First-principles data

At the vdW-DF-C09 level, LiAlO2 (space group R-3m) (on the lattice of LiRhO2) shows a computed smallest direct gap of 4.110 eV. According to HISS, Cd3SnS3Se (space group R3m) (remark: doubtful) has a computed smallest direct gap of 1.856 eV. At the HSE06 level, hexagonal Al4SiC4 (under uniaxial strain of +3% in the [1-100] direction) shows a computed smallest direct gap of 2.501 eV, an energy relative to the unstrained cell of 10.20 meV/atom and a uniaxial stress, positive in tension of 9.640 GPa. In experiments on unstrained Al4SiC4 (hexagonal wurtzite-type Al4SiC4, P63mc), the smallest direct gap is 3.2 eV (phase modulated spectroscopic ellipsometry). According to HSE06, anatase hafnia (space group I41/amd, tetragonal) (under uniaxial strain of +2% in the [001] direction) has a computed smallest direct gap of 6.461 eV. In the lab, unstrained HfO2 (phase not stated) shows a smallest direct gap of 5.9 eV.